{"formula": "TlLuSe2", "sg": "R-3m, rhombohedral", "xc": "BLYP", "calculated largest spacing between adjacent energy levels near the Fermi level [eV]": 1.125, "calculated HOMO-LUMO energy gap ΔEHL [eV]": 1.125}
{"formula": "ordered Sn0.75Ge0.25O2", "sg": "Immm, orthorhombic", "case": "As incorporated on the O sublattice (As_O) (site 3 of 3), 1 out of 16", "xc": "DFT-HSE06", "calculated largest spacing between adjacent energy levels near the Fermi level [eV]": 0.689, "calculated HOMO-LUMO energy gap ΔEHL [eV]": 0.000}
{"formula": "CoSb3", "sg": "Im-3", "xc": "DFT-r2SCAN", "calculated largest spacing between adjacent energy levels near the Fermi level [eV]": 0.414, "calculated HOMO-LUMO energy gap ΔEHL [eV]": 0.414, "experimental value": "band gap 0.23 eV (skutterudite)"}
{"formula": "ScLuSi2O7", "sg": "C2, monoclinic", "case": "neutral interstitial H atom (H_i), 33 atoms per supercell", "xc": "DFT-PBE", "calculated largest spacing between adjacent energy levels near the Fermi level [eV]": 5.006, "calculated HOMO-LUMO energy gap ΔEHL [eV]": 0.000}
{"formula": "ordered Ge1.5Si1.5N4", "sg": "Pm, monoclinic", "case": "neutral missing Ge atom (v_Ge) (site 2 of 3), 28 atoms per supercell", "xc": "DFT-PBEsol", "calculated largest spacing between adjacent energy levels near the Fermi level [eV]": 2.340, "calculated HOMO-LUMO energy gap ΔEHL [eV]": 0.000}
{"formula": "2H delafossite copper aluminum oxide", "case": "neutral Al on the Cu site (Al_Cu), 32 atoms per supercell", "xc": "PBE+D4", "calculated largest spacing between adjacent energy levels near the Fermi level [eV]": 0.573, "calculated HOMO-LUMO energy gap ΔEHL [eV]": 0.000}
{"formula": "barium calcium tungstate (Ba2CaWO6)", "sg": "I4/m, tetragonal", "case": "neutral missing O atom (v_O) (6-fold site), 30 atoms per supercell", "xc": "DFT-r2SCAN", "calculated largest spacing between adjacent energy levels near the Fermi level [eV]": 2.569, "calculated HOMO-LUMO energy gap ΔEHL [eV]": 0.000, "experimental value": "undoped Ba2CaWO6 (I4/m): optical gap 3.6 eV (at room temperature, from the onset of optical absorption)"}
{"formula": "ZnSr2N2", "sg": "I4/mmm, tetragonal", "case": "Sc incorporated on the Sr sublattice (Sc_Sr), 1 out of 10", "xc": "DFT-r2SCAN", "calculated largest spacing between adjacent energy levels near the Fermi level [eV]": 0.813, "calculated HOMO-LUMO energy gap ΔEHL [eV]": 0.000}
{"formula": "Bi3SbTe6", "sg": "Cm, monoclinic", "xc": "HSE06@PBE", "calculated largest spacing between adjacent energy levels near the Fermi level [eV]": 0.451, "calculated HOMO-LUMO energy gap ΔEHL [eV]": 0.451}
{"formula": "PtSSe", "case": "P incorporated on the S sublattice (P_S) in a sheet, 1 out of 12", "xc": "DFT-PBEsol", "calculated largest spacing between adjacent energy levels near the Fermi level [eV]": 0.906, "calculated HOMO-LUMO energy gap ΔEHL [eV]": 0.000}
{"formula": "WMoS4", "sg": "P-6m2", "xc": "DFT-HSE06", "calculated largest spacing between adjacent energy levels near the Fermi level [eV]": 1.390, "calculated HOMO-LUMO energy gap ΔEHL [eV]": 1.390, "experimental value": "WMoS4 (alloy, P63/mmc): band gap 1.4 eV (photoluminescence at ambient conditions)"}
{"formula": "CaLaAlO4", "sg": "I4mm", "xc": "DFT-PBEsol", "calculated largest spacing between adjacent energy levels near the Fermi level [eV]": 3.003, "calculated HOMO-LUMO energy gap ΔEHL [eV]": 3.003}
{"formula": "K3TaO8", "sg": "I-42m", "xc": "optB88-vdW", "calculated largest spacing between adjacent energy levels near the Fermi level [eV]": 3.241, "calculated HOMO-LUMO energy gap ΔEHL [eV]": 3.241}
{"formula": "spinel CdCr2Se4", "sg": "Fd-3m", "case": "neutral Cr vacancy, 28-atom cell", "xc": "DFT-HSE06", "calculated largest spacing between adjacent energy levels near the Fermi level [eV]": 0.267, "calculated HOMO-LUMO energy gap ΔEHL [eV]": 0.000, "net μ_spin per cell [μB]": 18, "maximum site-projected spin moment [μB]": 3.191, "experimental value": "undoped CdCr2Se4 (spinel, Fd-3m): band gap 1.3 eV (298 K, approximate)"}
{"formula": "Ge2Si", "sg": "C2/m", "case": "neutral Ge-on-Si antisite (next to 2 Ge and 2 Si), 36-atom cell", "xc": "HSEsol", "calculated largest spacing between adjacent energy levels near the Fermi level [eV]": 0.862, "calculated HOMO-LUMO energy gap ΔEHL [eV]": 0.862}
{"formula": "Mo4S3Se3Te2", "sg": "P3m1, trigonal", "xc": "r2SCAN+D3(BJ)", "calculated largest spacing between adjacent energy levels near the Fermi level [eV]": 0.303, "calculated HOMO-LUMO energy gap ΔEHL [eV]": 0.303}